tetragonal Pd3Zn2In (space group P4/mmm) was studied in r2SCAN-L, where its calculated band gap equals 0.00 eV. As measured, N2 (Pa-3) has an optical gap of 8.5 eV (film, 6 K, VUV absorption). orthorhombic nitrogen (space group Cmcm) was studied in QSGW, where its calculated band gap equals 14.95 eV. Mo6AlSi (space group P4/mmm) (on the lattice of Fe6AlSi) was studied in PBEsol, where its calculated band gap equals 0.00 eV. Within HSE06, triclinic TlIBr6 (space group P-1) is found to have a calculated band gap of 2.52 eV. Measurements on Mn2O3 (ζ, perovskite, P-1) find a band gap of 0.45 eV (direct). rhombohedral manganese(III) oxide (space group R-3) was studied in vdW-DF-C09, where its calculated band gap equals 0.00 eV. Within B1WC, γ-CsPbI3 (space group Pnma) is found to have a calculated band gap of 3.30 eV. Within HSE06+D3, orthorhombic C5BCl2MnO5 (space group Fdd2) (at 2 GPa) is found to have a calculated band gap of 5.01 eV. triclinic C20H13Br2N (space group P-1) was studied in optB86b-vdW, where its calculated band gap equals 2.89 eV. In the lab, NaTaO3 (perovskite, Pnma) shows a band gap of 4.0 eV (powder, diffuse reflectance). NaTaO3 (space group Cmmm) was studied in HSE06, where its calculated band gap equals 3.79 eV. monoclinic NbOBrI2 (space group C2/m) (+0.5% biaxial strain in the (010) plane) was studied in HSE06+D3(BJ), where its calculated band gap equals 1.41 eV. Within HISS, orthorhombic Hf2WNi4Ge4 (space group Immm) is found to have a calculated band gap of 0.00 eV. tetragonal Pb3SnS4 (space group P4/mmm) (Pm-3m order) was studied in HSE06, where its calculated band gap equals 0.00 eV. rhombohedral InFeB2O6 (space group R-3) (spins 120° spiral) was studied in PBEsol (remark: doubtful), where its calculated band gap equals 0.79 eV. Within HISS, C2H5N3O3 (space group Cc) is found to have a calculated band gap of 5.26 eV. tetragonal Sr2ScPt4Ga3 (space group P-4m2) was studied in HSE06, where its calculated band gap equals 0.00 eV. Experimentally, unstrained HgCl2 (Pnma) has a band gap of 4.4 eV. orthorhombic mercuric chloride (space group Pnma) (+4.5% biaxial strain in the (100) plane, other dimensions held) was studied in HSE06+D3, where its calculated band gap equals 4.51 eV. MnN2Se2 (space group C2/m) (spins parallel) was studied in HSE06, where its calculated band gap equals 0.00 eV. Within PBEsol, DyRu2Si2 (space group I4/mmm) is found to have a calculated band gap of 0.00 eV. alpha-tetrathiafulvalene (C6H4S4) (space group P21/c) was studied in r2SCANh, where its calculated band gap equals 2.07 eV. Within GW (G₀W₀@PBEsol), monoclinic Rb2Si2Se5 (space group C2/c) (-3.6% biaxial strain in the (001) plane) is found to have a calculated band gap of 3.77 eV. rhombohedral GaBPAs (space group R3m) (+2.4% biaxial strain in the (0001) plane, other dimensions held) was studied in DD-RSH-CAM, where its calculated band gap equals 1.46 eV. Pb3CdSe2Te2 (space group R-3m) (+1.5% biaxial strain in the (11-20) plane, other dimensions held) was studied in rSCAN, where its calculated band gap equals 0.84 eV. Within r2SCAN, rhombohedral In3BP4 (space group R-3m) (at 6 GPa) is found to have a calculated band gap of 0.00 eV. Within LDA, orthorhombic Ti2Cl3Br3 (space group Amm2) (remark: doubtful: the gap is so narrow that the bands may be crossed or inverted) is found to have a calculated band gap of 0.06 eV. Within WC, antiperovskite Sr3SnO (space group Pm-3m) (+1.5% shear strain between [110] and [001]) is found to have a calculated band gap of 0.00 eV. Ti2Mo3 (space group R-3m) (on the lattice of V2Mo3) was studied in HSE03, where its calculated band gap equals 0.00 eV. Within LDA, rhombohedral iron(III) selenide (space group R-3c) is found to have a calculated band gap of 0.00 eV. tetragonal CaMoO3 (space group I4/mcm) (on the lattice of SrMoO3) was studied in PBEsol+DMFT, where its calculated band gap equals 0.00 eV. Within SCAN+rVV10, tetragonal MnPd5As (space group P4/mmm) (spins parallel) is found to have a calculated band gap of 0.00 eV. Within HSE03, rhombohedral Mg2AgO6I (space group R3) is found to have a calculated band gap of 1.93 eV. Within r2SCAN, monoclinic SrMgBi4O8 (space group Cm) is found to have a calculated band gap of 2.38 eV. rhombohedral Cd3PbS2Te2 (space group R3m) (on the lattice of Cd3HgS2Te2) was studied in WC, where its calculated band gap equals 0.69 eV.